Calculated properties

Calculations on Sc2HfZrSb2 (P-4m2) with DFT-r2SCAN yield a volume of 23 Å³/atom.
With r2SCAN+rVV10, we obtain for RbCuO (Pnma) a volume of 22 Å³/atom. When RbCuO (I4/m) is measured, the volume is 22.12 Å³/atom (diffraction).
With DFT-HSE06, we obtain for KPbLaF₆ (P-6) a calculated minimum direct energy gap of 6.52 eV.
Calculations on NiCuBe3Zn (R3m) with DFT-r2SCAN yield a density ρ of 6.14 g cm⁻³, an energy above the convex hull of competing phases of 93 meV atom⁻¹, a cohesion energy of 3.72 eV/atom and a D(EF) of 0.32 per eV per atom.
Calculations on Fe3AlH (Pm-3m) with DFT-r2SCAN yield a density ρ of 6.40 g cm⁻³, a cohesion energy of 4.10 eV/atom and a D(EF) of 0.449 per eV per atom.
With DFT-r2SCAN, we obtain for ScBe (Cmcm) an E_f of 0.0 eV/atom.
Calculations on Fe2AlSi (Fm-3m) with DFT-r2SCAN yield an E_f of -0.2 eV/atom.
Calculations on BiHgO₂Br (P2₁/m) with r2SCAN+D4 yield a volume of 21 Å³/atom.